| formula | symmetry | system | theory | remark | result | measured |
|---|---|---|---|---|---|---|
| Ti-Ir-Ga compound TiIr2Ga | I4/mmm | uniaxially strained by -3% along [001] | r2SCAN meta-GGA | - | a-axis lattice constant 4.119 Å; c 6.676 Å; crystal density 14.72 g cm⁻³; average nearest-neighbour interatomic distance 2.651 Å; minimum first-shell coordination distance d_min of Ti 2.651 Å; longest Ti bond length in the first coordination shell 2.913 Å | - |
| copper germanium selenide | Cmc21 | biaxial ε_∥ = -1%, (010) plane | HSE06 hybrid DFT | - | a-axis lattice constant 11.69 Å; unit-cell parameter b 6.897 Å; c 6.440 Å; crystal density 5.587 g cm⁻³; average nearest-neighbour interatomic distance 2.373 Å; minimum first-shell coordination distance d_min of Cu 2.407 Å | unstrained Cu2GeSe3 (tetragonal): density 5.57 g/cm³ (directly measured) |
| zinc tin arsenide | Fdd2 | - | r2SCAN meta-GGA | - | a-axis lattice constant 8.294 Å; unit-cell parameter b 8.299 Å; c 11.76 Å; crystal density 5.482 g cm⁻³; average nearest-neighbour interatomic distance 2.505 Å | ZnSnAs2 (chalcopyrite, I-42d): density 5.53 g/cm³ (pycnometric) |
| Pd-Co-Al compound Pd6CoAl2 | Fmmm | biaxial ε_∥ = -2%, (001) plane | DFT (PBEsol) | - | a-axis lattice constant 3.906 Å; unit-cell parameter b 10.20 Å; c 12.33 Å; crystal density 10.16 g cm⁻³; average nearest-neighbour interatomic distance 2.509 Å; minimum first-shell coordination distance d_min of Al 2.498 Å | - |
| gold copper fluoride AuCuF6 | R-3 | - | r2SCAN meta-GGA | - | a-axis lattice constant 5.268 Å; crystal density 5.637 g cm⁻³; average nearest-neighbour interatomic distance 1.954 Å | - |
| CH5NO2 | Pc | under 4 GPa | HSE06+D3 | - | a-axis lattice constant 3.386 Å; unit-cell parameter b 4.461 Å; c 8.752 Å; crystal density 1.585 g cm⁻³; average nearest-neighbour interatomic distance 1.096 Å; minimum first-shell coordination distance d_min of C 1.101 Å | CH5NO2 (Pc): a = 3.775, b = 4.674, c = 9.095 Å (single crystal, 200 K, single-crystal X-ray diffraction, on the paper's own axes) |
| Pd-Cu-Sn compound Pd2CuSn | P4/mmm | under 4 GPa | r2SCAN meta-GGA | - | a-axis lattice constant 3.977 Å; c 3.790 Å; crystal density 10.95 g cm⁻³; average nearest-neighbour interatomic distance 2.747 Å; minimum Pd–neighbor distance d_min 2.747 Å | Pd2CuSn (cabriite, Pmmm) at ambient pressure: density 10.73 g/cm³ (X-ray density) |
| Hf-Ti-Ga compound HfTi2Ga4 | Immm | - | r2SCAN meta-GGA | - | a-axis lattice constant 3.179 Å; unit-cell parameter b 4.099 Å; c 17.61 Å; crystal density 8.006 g cm⁻³; average nearest-neighbour interatomic distance 2.583 Å; minimum first-shell coordination distance d_min of Hf 2.872 Å | - |
| Pu-Co compound PuCo3 | R-3m | - | DFT (PBEsol) | doubtful | a-axis lattice constant 4.809 Å; c 23.95 Å; crystal density 13.11 g cm⁻³; average nearest-neighbour interatomic distance 2.499 Å; minimum first-shell coordination distance d_min of Pu 2.776 Å; longest Pu bond length in the first coordination shell 3.366 Å | a = 5.003, c = 24.42 Å (PuNi3 type) |
| chalcopyrite copper gallium diselenide | I-42d | biaxial ε_∥ = +1.6%, (110) plane | HSE06 hybrid DFT | - | a-axis lattice constant 5.665 Å; c 11.29 Å; crystal density 5.341 g cm⁻³; average nearest-neighbour interatomic distance 2.440 Å; minimum first-shell coordination distance d_min of Ga 2.436 Å; longest Ga bond length in the first coordination shell 2.449 Å | unstrained CuGaSe2 (I-42d): a = 5.6 Å (experimental value quoted from Hahn et al.); unstrained CuGaSe2 (chalcopyrite, I-42d): density 5.56 g/cm³ |
| Zr-Zn-Ga compound Zr2Zn3Ga | Fmmm | - | r2SCAN meta-GGA | - | a-axis lattice constant 6.488 Å; unit-cell parameter b 8.543 Å; c 14.78 Å; crystal density 7.268 g cm⁻³; average nearest-neighbour interatomic distance 2.620 Å | - |
| Ta5W3 | R32 | +1% uniaxial strain along [0001] | r2SCAN meta-GGA | - | a-axis lattice constant 7.343 Å; c 9.055 Å; crystal density 17.16 g cm⁻³; average nearest-neighbour interatomic distance 2.673 Å; minimum first-shell coordination distance d_min of W 2.602 Å; longest W bond length in the first coordination shell 3.253 Å | - |